First-principles data

Ga4SbAs3 (P-43m) by DFT-PBE (remark: doubtful) -> G_Hill 33.20 GPa, E_Hill 83.43 GPa, second-order elastic constant C11 89.32 GPa, second-order elastic constant C12 40.96 GPa, second-order elastic constant C44 41.06 GPa, νH 0.256
TiRuIrAl (P4mm, No. 99) by PET-MAD-S 1.6 (machine-learned potential) -> G_Hill 113.4 GPa, E_Hill 285.8 GPa, second-order elastic constant C11 360.0 GPa, second-order elastic constant C12 138.2 GPa, second-order elastic constant C13 99.66 GPa, second-order elastic constant C33 394.0 GPa
Ti2NiSi6 (I4/mmm, No. 139) by PET-OMat-S (machine-learned potential) -> G_Hill 84.32 GPa, E_Hill 207.3 GPa, second-order elastic constant C11 204.7 GPa, second-order elastic constant C12 75.33 GPa, second-order elastic constant C13 89.59 GPa, second-order elastic constant C33 237.1 GPa
ordered Sn0.5Ge0.5 (P63mc, No. 186) by PET-OMAD-S (machine-learned potential) -> G_Hill 24.30 GPa, E_Hill 62.28 GPa, relative energy E_rel (reference: P3m1 structure) -31.85 meV/atom, νH 0.281, estimated Vickers hardness (empirical correlation) 3.670 GPa, speed of sound (longitudinal, polycrystalline) 3.785 km/s
Cs2AgLaCl6 (Fm-3m, No. 225) by RPBE -> G_Hill 6.11 GPa, E_Hill 16.70 GPa, second-order elastic constant C11 29.46 GPa, second-order elastic constant C12 16.64 GPa, second-order elastic constant C44 5.91 GPa
ordered Ba0.5Sr0.5PbO3 (Fm-3m, No. 225), with the lattice vectors of BaSrTi2O6 by MACE-MPA-0 (machine-learned potential) -> G_Hill 105.2 GPa, E_Hill 283.3 GPa, second-order elastic constant C11 568.4 GPa, second-order elastic constant C12 177.2 GPa, second-order elastic constant C44 67.60 GPa, νH 0.346
SnSi5 (Imm2, No. 44) by GFN1-xTB (tight binding) -> G_Hill 39.46 GPa, E_Hill 102.4 GPa, νH 0.297, estimated Vickers hardness (empirical correlation) 5.958 GPa, speed of sound (longitudinal, polycrystalline) 6.664 km/s, transverse sound velocity vt of the polycrystalline aggregate 3.578 km/s
Pb7S5Te2 (C2/m, No. 12) by PET-OMat-S (machine-learned potential) -> G_Hill 23.17 GPa, E_Hill 59.37 GPa, νH 0.281, speed of sound (longitudinal, polycrystalline) 3.178 km/s, transverse sound velocity vt of the polycrystalline aggregate 1.753 km/s, elastic Debye temperature θD 188.5 K
CGeSi14 (P-42m, No. 111) by PET-OMAD-S (machine-learned potential) -> G_Hill 55.98 GPa, E_Hill 140.7 GPa, second-order elastic constant C11 152.2 GPa, second-order elastic constant C12 70.14 GPa, second-order elastic constant C13 67.50 GPa, second-order elastic constant C33 152.3 GPa
VNi4Si10 (R-3m) by SevenNet-0 (machine-learned potential) -> G_Hill 24.17 GPa, E_Hill 68.57 GPa, second-order elastic constant C11 171.6 GPa, second-order elastic constant C12 119.8 GPa, second-order elastic constant C13 121.8 GPa, second-order elastic constant C33 195.3 GPa
LaY2ScO6 (R3, No. 146) by MACE-MPA-0 (machine-learned potential) -> G_Hill 60.12 GPa, E_Hill 156.1 GPa, second-order elastic constant C11 242.6 GPa, second-order elastic constant C12 120.7 GPa, second-order elastic constant C13 76.47 GPa, second-order elastic constant C33 164.2 GPa
Co3Cu3Al2 (Fmmm, No. 69) by EAM (force field) -> G_Hill 30.86 GPa, E_Hill 82.55 GPa
AgCu2N (P4/mmm, No. 123) by DFT-PBEsol -> G_Hill 34.89 GPa, E_Hill 95.04 GPa, second-order elastic constant C11 267.5 GPa, second-order elastic constant C12 64.64 GPa, second-order elastic constant C13 45.71 GPa, second-order elastic constant C33 200.3 GPa
Nb3N2 (R-3m, No. 166) by PET-MAD-S 1.6 (machine-learned potential) -> G_Hill 64.01 GPa, E_Hill 175.8 GPa, second-order elastic constant C11 332.3 GPa, second-order elastic constant C12 139.1 GPa, second-order elastic constant C13 205.6 GPa, second-order elastic constant C33 329.6 GPa
ordered Ge2.5Si0.5N4 (I-4, No. 82) by DFT-PBE -> G_Hill 106.3 GPa, E_Hill 269.3 GPa, second-order elastic constant C11 273.6 GPa, second-order elastic constant C12 151.3 GPa, second-order elastic constant C13 150.8 GPa
TiCr2Ge6 (C222, No. 21) by SevenNet-l3i5 (machine-learned potential) -> G_Hill 51.87 GPa, E_Hill 135.9 GPa, νH 0.310, speed of sound (longitudinal, polycrystalline) 5.074 km/s, transverse sound velocity vt of the polycrystalline aggregate 2.663 km/s, elastic Debye temperature θD 360.9 K
CdCl2-type NiCl2 (R-3m) by vdW-DF-cx -> G_Hill 17.05 GPa, E_Hill 43.07 GPa, second-order elastic constant C11 99.01 GPa, second-order elastic constant C12 29.99 GPa, second-order elastic constant C13 10.85 GPa, second-order elastic constant C33 28.18 GPa
CSi5 (P3m1, No. 156) by PET-OMat-S (machine-learned potential) -> G_Hill 61.05 GPa, E_Hill 151.9 GPa, second-order elastic constant C11 165.5 GPa, second-order elastic constant C12 49.51 GPa, second-order elastic constant C13 57.44 GPa, second-order elastic constant C33 246.7 GPa
FeCoPdNi (Pmmm, No. 47) by PET-OMat-S (machine-learned potential) -> G_Hill 82.88 GPa, E_Hill 215.5 GPa
Al3Ga2PAs4 (R3m) by GFN1-xTB (tight binding) -> G_Hill 31.02 GPa, E_Hill 79.95 GPa, second-order elastic constant C11 111.5 GPa, second-order elastic constant C12 42.54 GPa, second-order elastic constant C13 35.75 GPa, second-order elastic constant C33 117.2 GPa
ZrNbO4 (Pmc21, No. 26) by MACE-MPA-0 (machine-learned potential) -> G_Hill 59.24 GPa, E_Hill 155.9 GPa, νH 0.316, speed of sound (longitudinal, polycrystalline) 6.117 km/s, transverse sound velocity vt of the polycrystalline aggregate 3.172 km/s, elastic Debye temperature θD 466.1 K
Mn2FePt9 (P4/mmm, No. 123) by SevenNet-0 (machine-learned potential) -> G_Hill 45.79 GPa, E_Hill 128.7 GPa, second-order elastic constant C11 268.5 GPa, second-order elastic constant C12 199.3 GPa, second-order elastic constant C13 204.3 GPa, second-order elastic constant C33 277.6 GPa
2H-WS2 (P63/mmc) by GFN1-xTB (tight binding) (remark: doubtful: it relaxed to a cell whose proportions differ from the given one's by over 8%) -> G_Hill 36.82 GPa, E_Hill 92.51 GPa, relative energy E_rel (reference: R3m structure) 1.11 meV/atom, νH 0.256 [measured: WS2 (P63/mmc): Young's modulus 302.4 GPa (monolayer)]
LaAl3O6 (R3, No. 146), with the lattice vectors of InAl3O6 by DFT-PBE -> G_Hill 120.0 GPa, E_Hill 307.2 GPa, second-order elastic constant C11 449.8 GPa, second-order elastic constant C12 160.7 GPa, second-order elastic constant C13 121.5 GPa
ordered Hg0.5Zn0.5Se (P3m1, No. 156) by DFT-PBE (remark: doubtful) -> G_Hill 13.19 GPa, E_Hill 36.46 GPa, second-order elastic constant C11 65.93 GPa, second-order elastic constant C12 44.83 GPa, second-order elastic constant C13 38.37 GPa, second-order elastic constant C33 89.47 GPa
RbLaSn2O6 (P4/mmm, No. 123) by DFT-PBEsol -> G_Hill 90.82 GPa, E_Hill 228.0 GPa, second-order elastic constant C11 285.5 GPa, second-order elastic constant C12 81.74 GPa, second-order elastic constant C13 90.54 GPa
In2Ga3AlP6 (P3m1, No. 156) by GFN1-xTB (tight binding) -> G_Hill 32.42 GPa, E_Hill 84.41 GPa, second-order elastic constant C11 115.4 GPa, second-order elastic constant C12 52.84 GPa, second-order elastic constant C13 38.56 GPa, second-order elastic constant C33 149.0 GPa
SbSe3 (P4/mmm), on the lattice of AgSe3 by PET-OMAD-S (machine-learned potential) -> G_Hill 15.92 GPa, E_Hill 45.08 GPa, second-order elastic constant C11 218.2 GPa, second-order elastic constant C12 81.87 GPa, second-order elastic constant C13 48.53 GPa, second-order elastic constant C33 95.00 GPa
ordered HgS0.875Se0.125 (P3m1, No. 156) by Stillinger-Weber (force field) -> G_Hill 23.43 GPa, E_Hill 62.87 GPa, second-order elastic constant C11 99.33 GPa, second-order elastic constant C12 52.18 GPa, second-order elastic constant C13 47.18 GPa, second-order elastic constant C33 103.9 GPa
ordered CdTe0.75Se0.25 (P-43m, No. 215) by Stillinger-Weber (force field) -> G_Hill 22.01 GPa, E_Hill 56.79 GPa, second-order elastic constant C11 68.23 GPa, second-order elastic constant C12 33.50 GPa, second-order elastic constant C44 25.79 GPa, νH 0.290
Zn2Hg2SeSTe2 (Pmm2) by Stillinger-Weber (force field) -> G_Hill 21.58 GPa, E_Hill 58.10 GPa
PbSe (Fm-3m, No. 225), with the lattice vectors of PbS by DFT-PBEsol -> G_Hill 36.18 GPa, E_Hill 94.64 GPa, second-order elastic constant C11 213.3 GPa, second-order elastic constant C12 16.57 GPa, second-order elastic constant C44 15.66 GPa, νH 0.308 [measured: unstrained PbSe (Fm-3m): Young's modulus 64.3 GPa (polycrystal, resonant ultrasound spectroscopy), C11 123.7 GPa (300 K), C44 15.91 GPa (298 K); unstrained PbSe (clausthalite, Fm-3m): shear modulus 25.9 GPa; unstrained PbSe (cubic, Fm-3m): C12 19 GPa; unstrained PbSe (rock salt, Fm-3m): Poisson's ratio 0.29 (ultrasonic sound velocity)]